Calculated properties

## La3MnGa3Ge2 (10-10) surface [P-62m], 6.2 Å film
HSE06 results
remark: not the ground state
calculated energy band gap: 0.00 eV

## Y5TeSe5 [C2/m]
LDA results
density of states N(E) averaged over approximately EF ± 0.4 eV: 0.366 states/eV per atom

## Hf3Ti7Ga3Sb3 [P-62m], In(Sb) defect, 1 in 6
r2SCAN results
density of states N(E) averaged over approximately EF ± 0.4 eV: 0.686 states/eV per atom

## Cu3Al [P63/mmc], H(i)[0] defect, 24-atom cell, Al-rich
r2SCAN results
formation energy: 0.56 eV

## In2TeSe [Cm]
rVV10 results
calculated largest gap near EF: 0.393 eV
calculated ε(lowest unoccupied) − ε(highest occupied): 0.393 eV

## half-Heusler ThRhSb (110) surface, 11.7 Å film
PBEsol results
remark: doubtful: the gap is so narrow that the bands may be crossed or inverted
calculated energy band gap: 0.09 eV

## La2Al2Se (10-11) surface [R-3m], 14.9 Å film
r²SCAN+D4 results
density of states N(E) averaged over approximately EF ± 0.2 eV: 0.516 states/eV per atom

## L12 PtCu3, Fe(Cu) defect, 1 in 24
r²SCAN+rVV10 results
density of states N(E) averaged over approximately EF ± 0.4 eV: 0.399 states/eV per atom
electron spin polarization in an energy window around EF: -13.19 %
net μ_spin per cell: 4.265 Bohr magnetons
maximum local spin moment: 3.457 Bohr magnetons

## ScZnGaAl [Pmmm], C(i)[0] defect, 32-atom cell, from the pure elements
HSE06 results
remark: doubtful: it includes the strain energy of another functional's geometry
formation energy: 1.00 eV

## 1T-NbTe2 [P-3m1]
r²SCAN+D3(BJ) results
unit-cell edge length a: 3.688 angstrom
unit cell dimension c: 6.860 angstrom
observed: NbTe2 (P-3m1): a = 3.66 Å (nanostructure)

## Ti3Nb2Al2 (0001) surface [R-3m], 13.3 Å film
r2SCAN results
work function φ: 3.07 eV

## Ge5Sb3 [Pm-3m]
r2SCAN results
mass density: 6.585 g/cm³
mean distance to the closest neighbouring atom: 2.842 angstrom
unit-cell edge length a: 5.685 angstrom
mean bond length at the Sb site for 3-fold coordination: 2.842 angstrom
mean bond length at the Ge site for 3-fold coordination: 2.842 angstrom